ordered PtGa0.5Al0.5 (space group #4) was studied in r2SCAN+rVV10, where its net spin moment equals 0.00 μB/atom.

Zr2Nb3AlGeSi2 (space group P21) was studied in r2SCAN, where its shear modulus of elasticity equals 111 GPa and its E equals 271 GPa.

calcium telluride (space group #216) (without spin polarization) was studied in r2SCAN+rVV10, where its heat of formation equals -1.60 eV per atom. Experiment gives CaTe (NaCl type, Fm-3m) a formation enthalpy of -65 kcal/mol (298 K).

the Al3 Be2 Li3 S10 Zn2(101) surface (space group #4) was studied in r2SCAN, where its surface energy per unit area equals 0.51 J m⁻².

Within r2SCAN, the Cu2 O3 Si1(10-10) surface (space group #194) is found to have a workfunction of 5.70 eV.

Nb1 O4 Sb1 (space group #9) was studied in HSE06, where its calculated Eg equals 3.65 eV. As measured, Nb1 O4 Sb1 (Pna21) has a band gap of 3.1 eV (powder, diffuse reflectance).

Within r2SCAN+rVV10, P4 Si28 Zn5 (space group #10) is found to have a heat of formation of -0.01 eV per atom.

Al1 Ga1 Ru1 (space group #43) was studied in HSE06, where its calculated min. direct gap equals 1.61 eV, its calculated electronic band gap Eg with SOC included equals 0.58 eV, its ρ equals 7.98 g/cm3 and its decomposition energy (negative if stable) equals -6 meV per atom.

Within HSE06, Mg6 N9 Nb1 Sb2 (space group #12) is found to have a calculated Eg of 2.77 eV.

Within HSEsol, Cu1 Ge16 Mg16 Sb31 (space group #3) is found to have a net spin moment of 0.00 μB/atom.

N1 Sr3 Te1 (space group #63) was studied in r2SCAN, where its cell volume per atom equals 30.5 Å^3/atom.

Within r2SCAN+rVV10, the I2 In1 Li1(110) surface (space group #122) is found to have a surface energy per unit area of 0.12 J m⁻².

Co1 Ni1 Si4 (space group #123) was studied in r2SCAN, where its net spin moment equals 0.00 μB/atom.

Within r2SCAN, the Ge6 In14 S28 Te1(001) surface (space group #2) is found to have a surface energy per unit area of 0.23 J m⁻².

Within r2SCAN+rVV10, the As4 Ge2 Pt1 Sn1(111) surface (space group #121) is found to have a surface energy per unit area of 0.56 J m⁻².

Ge1 Si5 (space group #36) was studied in HSE06+D3, where its heat of formation equals 0.02 eV per atom.

Within r2SCAN+rVV10, the Cl10 La12 O25 W4(1-10) surface (space group #1) (remark: may be polar) is found to have a surface energy per unit area of 0.78 J m⁻².

Within HSE06, MgCdZn2Be4Te8 (space group P1) is found to have a calculated min. direct gap of 2.76 eV.

The (21-30) surface of ZnSnP2 (space group P31m) was studied in r2SCAN+rVV10 (remark: perhaps lowered by a distortion), where its surface energy per unit area equals 0.85 J m⁻².

Within r2SCAN, Co1 Ga2 Sc5 (space group #55) is found to have a cell volume per atom of 19.5 Å^3/atom.

gamma′-NbCo3 was studied in r2SCAN, where its net spin moment equals 0.45 μB/atom. In experiments on NbCo3 (C15, Fd-3m), the saturation moment per atom is 0.128 μB.

NbOsBe2 (space group Fm-3m) was studied in r2SCAN, where its net spin moment equals 0.00 μB/atom.

K3HgInS4 (space group P212121) was studied in r2SCAN, where its incompressibility equals 20 GPa.

Within r2SCAN, the P4 Rh4 U3(013) surface (space group #71) is found to have a surface energy per unit area of 1.38 J m⁻².

Within r2SCAN, Ta3SnC2S2 (space group R-3m) is found to have a heat of formation of -0.79 eV per atom.

the Ga1 Ru2 Sc4 Zn1(112) surface (space group #123) was studied in r2SCAN, where its workfunction equals 3.81 eV.

Within r2SCAN+rVV10, NbPdTe5 (space group Pmma) is found to have a heat of formation of -0.39 eV per atom.

Within r2SCAN, Ca2 Hg1 O4 (space group #166) is found to have a cell volume per atom of 15.8 Å^3/atom.

Within r2SCAN, from the Fermi surface, Ru2 Si2 Sr1 (space group #139) is found to have a ⟨ħω_p⟩ of 2.96 eV.

Within r2SCAN+rVV10, Al1 Ba1 Pt1 (space group #166) (remark: the magnetic order is undecided) is found to have a maximum local moment m_max of 0.03 μB, a magnetization of 0.03 T and an absolute value of the spin polarization at EF of 29 %.

Within r2SCAN+U, Nb1 O13 Sb1 Ti4 (space group #10) is found to have a ρ of 4.20 g/cm3 and a decomposition energy (negative if stable) of 43 meV per atom.

La1 Ni1 O6 Sr1 Ta1 (space group #7) was studied in r2SCAN+U, where its maximum local moment m_max equals 1.71 μB, its magnetization equals 0.00 T and its energetic preference for ferromagnetism over the lowest-lying alternative ordering equals -7 meV per magnetic atom.